With PET-OMat-S (machine-learned potential), we obtain for a neutral Si vacancy (site 4 of 5) in SiGe (Imm2) (30-atom cell, Ge-rich) a defect formation energy of 3.12 eV.

In experiments on MnBi2Te4 (R-3m), the ordered moment is 4.04 μB (for Mn, 10 K, neutron powder diffraction). Calculations on MnBi2Te4 (R-3m) with PBEsol yield a largest single-site spin moment (m_max) of 4.285 Bohr magnetons.

With PBEsol, we obtain for Ga3BP4 (P-43m) a volumetric mass density of 4.027 g/cm^3, an avg. NN distance rNN of 2.155 angstrom, a lattice parameter along the a axis of 5.215 angstrom, an average distance from Ga to its 4 nearest neighbors of 2.337 angstrom and an average distance from B to its 4 nearest neighbors of 2.046 angstrom.

Calculations on a neutral La vacancy in KLaTi2O6 (P4/mmm) (40-atom cell, from the pure elements) with SevenNet-0 (machine-learned potential) yield a defect formation energy of 11.84 eV.

Calculations on the Ge_Al defect (next to 3 Al and 11 Li) in Li5Al4 (C2/m) (1 of 32 replaced) with LDA (remark: doubtful: it includes the strain energy of another functional's geometry) yield a substitution energy of -0.46 eV.

With revTPSS, we obtain for the neutral V_As defect (next to 4 In) in In2AlAs3 (I-4m2) (30-atom host supercell, chemical potentials taken from the elemental phases) (remark: doubtful: it includes the strain energy of another functional's geometry) a defect formation energy of 2.12 eV.

Calculations on the Se_P defect in zinc-blende AlP (F-43m) (1 of 16 replaced) with LDA (remark: doubtful) yield a net spin magnetisation per cell of 0.000 Bohr magnetons and a largest single-site spin moment (m_max) of 0.000 Bohr magnetons.

Calculations on P substituting for C in ZrTiC2 (R-3m) (7.14% P) with PBE yield a density of states N(E) averaged over approximately EF ± 0.4 eV of 0.188 states/eV per atom.